Calculated properties

The (11-20) surface of NiAl (space group R-3m) (4.1 Å film) was studied in DFT (LDA), where its vacuum work function equals 4.41 eV. Experiment gives NiAl (CsCl structure (B2), Pm-3m) a work function of 4.81 eV ((110) face, photoemission low-energy cutoff). The (100) surface of β-Sn (space group I41/amd) (11.9 Å film) was studied in DFT-PBE, where its vacuum work function equals 4.04 eV. When the (100) surface of Sn (I41/amd) is measured, the work function is 4.4 eV ((100) face). Within DFT-PBEsol, the (11-20) surface of TaNbN2 (space group P-6m2) (7.4 Å film) is found to have a vacuum work function of 4.11 eV. Within r2SCAN+SOC, Zr3C2N (10-10) (space group P6322) (4.9 Å film) is found to have a vacuum work function of 3.18 eV. A nanosheet of ReSnS4 was studied in DFT-PBEsol (remark: doubtful), where its vacuum work function equals 5.51 eV. Within rev-vdW-DF2, a film, in (11-20) orientation, of MoB2 (about 11 Å thick, with Cr for the outermost Mo) is found to have a vacuum work function of 5.74 eV. Neutral Se on the Sb site in a sheet of BiSbSeTe2 (20-atom cell) was studied in DFT-HSE06 (remark: doubtful: a missing or small moment may come from starting with too little spin, or none), where its vacuum work function equals 5.23 eV. Within DFT-PBEsol, NbZrHfN3 (11-20) (space group P3m1) (7.9 Å film) is found to have a vacuum work function of 3.41 eV. NiCoRuSi6 (100) (space group Imm2) (3.8 Å film) was studied in DFT-r2SCAN, where its vacuum work function equals 4.77 eV. Within vdW-DF-C09, the (100) surface of TaNb3V2C6 (space group C2/m) (13.8 Å film) is found to have a vacuum work function of 4.14 eV. NbTaAsP (010) (space group Imm2) (6.8 Å film) was studied in DFT-r2SCAN, where its vacuum work function equals 4.81 eV. The (11-20) surface of NiFe (space group P-6m2) (8.6 Å film) was studied in r2SCAN+rVV10, where its vacuum work function equals 4.29 eV.